First-principles data

Task: estimate the r²SCAN result for the Re-Pd compound RePd₁₂ [Im3̄, cubic].
Answer: lowest optical phonon at the zone centre (negative if imaginary) 79.45 cm⁻¹

Task: estimate the HSE result for the lithium iron iodide LiFeI₄ [P2/m, monoclinic] (remark: doubtful: it includes the strain energy of another functional's geometry).
Answer: energy of formation -0.8 eV per atom

Task: estimate the HSE result for the scandium titanium indium oxide Sc₂TiInO₆ [R3, rhombohedral].
Answer: computed band gap 0.0 eV

Q: What does GGA-PBEsol give for the lithium manganese carbide LiMn₃C [Pm3̄m, cubic]?
A: The lowest optical phonon at the zone centre (negative if imaginary) is 142.1 cm⁻¹.

Q: What does r²SCAN give for the vanadium cobalt antimonide V₄Co₅Sb₅ [I4̄, tetragonal] (+2% (100) biaxial strain)?
A: The volume is 17 Å³ per atom.

Q: What does HSE give for SrB2PbO6 [R-3]?
A: The computed smallest direct gap is 4.451 eV.

Q: What does vdW-DF3-opt1 give for C₁₂H₆S₆ [C2/c, monoclinic] (keeping the C₁₂H₆Se₆ lattice) (remark: doubtful)?
A: The hole mass (harmonic mean over directions) is 4.049 m_e.

Q: What does r²SCAN give for the W-Au-Zn-Pd compound W₂Au₁₀Zn₃Pd [Amm2, orthorhombic] (-1.5% biaxial strain in (001), no Poisson relaxation) (remark: doubtful)?
A: The energy relative to the unstrained cell is 8.377 meV/atom.

Task: estimate the PET-OMat-S (machine-learned potential) result for PdPt₂SbTe [P2₁/m, monoclinic].
Answer: energy of formation -0.3 eV per atom

Q: What does HSE give for Hg₅SSeTe₃ [R3m, rhombohedral] (+1.6% biaxial strain in (0001), no Poisson relaxation)?
A: The computed band gap is 0.0 eV.

Q: What does r²SCAN give for Hf₂N₂Se [P6₃/mmc, hexagonal] (+0.8% (0001) biaxial strain)?
A: The strain normal to the (0001) plane is -0.564 %.

Q: What does r²SCAN give for C₃N₂V₂Zr₃ [I4/mmm, tetragonal]?
A: The volume is 11 Å³ per atom.

Q: What does r²SCAN give for the potassium iridium telluride KIrTe₂ [P3̄m1, trigonal]?
A: The elastic constant C13 is 27.40 GPa, the elastic constant C33 is 63.10 GPa, the elastic constant C44 is 25.00 GPa, the Poisson's ratio (Hill average) is 0.252, the longitudinal speed of sound in a polycrystal is 3.574 km/s and the transverse speed of sound in a polycrystal is 2.058 km/s.

Q: What does r²SCAN give for the strontium niobium oxide SrNb₆O₁₆ [Amm2, orthorhombic]?
A: The energy of formation is -3.0 eV per atom.

Task: estimate the HSE06+D3 result for hexagonal mercuric oxide (+1.5% (101̄0) biaxial strain) (remark: doubtful).
Answer: hole mass (harmonic mean over directions) 1.682 m_e

Task: estimate the r²SCAN result for AsBaSb [P2₁/m, monoclinic] (+0.5% strain applied along the [001] axis).
Answer: volume 33 Å³ per atom

Q: What does MACE-MPA-0 (machine-learned potential) give for the Ag-Cd compound Ag₈Cd [I4/mmm, tetragonal]?
A: The elastic constant C44 is 38.98 GPa, the Poisson's ratio (Hill average) is 0.358, the longitudinal speed of sound in a polycrystal is 3.357 km/s, the transverse speed of sound in a polycrystal is 1.579 km/s and the elastic Debye temperature is 200.7 K.

Task: estimate the WC result for the Au-Ag-Cu-In compound Au₂AgCu₂In [P3m1, trigonal] (remark: doubtful: it includes the strain energy of another functional's geometry).
Answer: energy of formation 0.0 eV per atom

Q: What does rVV10 give for the titanium tantalum sulfide Ti₂TaS₆ [C2/m, monoclinic]?
A: The volume is 20 Å³ per atom.

Q: What does Stillinger-Weber (force field) give for Cd₃S₄Se₄Zn₅ [P3m1, trigonal]?
A: The elastic constant C44 is 31.13 GPa, the Poisson's ratio (Hill average) is 0.294, the longitudinal speed of sound in a polycrystal is 4.820 km/s, the transverse speed of sound in a polycrystal is 2.606 km/s and the elastic Debye temperature is 304.4 K.

Task: estimate the r²SCAN result for Bi₃S₂Sb₂ [C2/m, monoclinic].
Answer: mean distance from the S site to its 5 nearest neighbours 3.036 Å

Task: estimate the SCAN result for Ti3Cu2Ga3 [P-62m].
Answer: density of states within about 0.2 eV of the Fermi level 0.698 states/eV per atom

Task: estimate the v2-sregTM result for GaInNSb [P3m1, trigonal] (at a pressure of 6 GPa).
Answer: density of states within about 0.2 eV of the Fermi level 0.289 states/eV per atom

Q: What does r²SCAN give for Ga₆S₂Se₃ [R3̄m, rhombohedral]?
A: The density of states within about 0.4 eV of the Fermi level is 0.177 states/eV per atom.

Task: estimate the r²SCAN result for the Co-Ni-Ir-Al compound Co₂Ni₂IrAl₅ [P2/m, monoclinic].
Answer: net moment 0.2 μB per atom

Task: estimate the HSE06+D3(BJ) result for C₆H₁₀N₂O₄ [Ibam, orthorhombic] (at a pressure of 4.5 GPa) (remark: without LO-TO splitting).
Answer: top optical phonon 3304 cm⁻¹

Q: What does LDA give for beta-Al2TiO5 [Cmcm]?
A: The energy of formation is -3.4 eV per atom.
In the lab, Al2TiO5 (Cmcm) shows a formation enthalpy of -2625.5 kJ/mol (298 K).

Q: What does SevenNet-l3i5 (machine-learned potential) give for the indium magnesium titanium chloride InMgTiCl₆ [P312, trigonal] (keeping the InCdTiCl₆ lattice)?
A: The elastic constant C44 is 4.75 GPa, the Poisson's ratio (Hill average) is 0.284, the longitudinal speed of sound in a polycrystal is 2.923 km/s, the transverse speed of sound in a polycrystal is 1.606 km/s and the elastic Debye temperature is 172.2 K.

Q: What does HLE16 give for the lithium scandium rhodium antimonide LiScRhSb [F4̄3m, cubic]?
A: The birefringence (extraordinary less ordinary index) is 0.000.

Q: What does SG4 give for the Pt-Cu-Sn compound Pt₄Cu₃Sn [I4/mmm, tetragonal]?
A: The energy of formation is -0.3 eV per atom.

Task: estimate the MACE-MPA-0 (machine-learned potential) result for VRh2Ga [I4/mmm] (remark: without LO-TO splitting).
Answer: top optical phonon 190 cm⁻¹

Q: What does MACE-MPA-0 (machine-learned potential) give for the U-Hg compound UHg₂ [P6/mmm, hexagonal] (+2.4% (0001) biaxial strain)?
A: The volume is 24 Å³ per atom.
As measured, unstrained UHg2 (P6/mmm) has a volume of 23.00 Å³/atom (diffraction).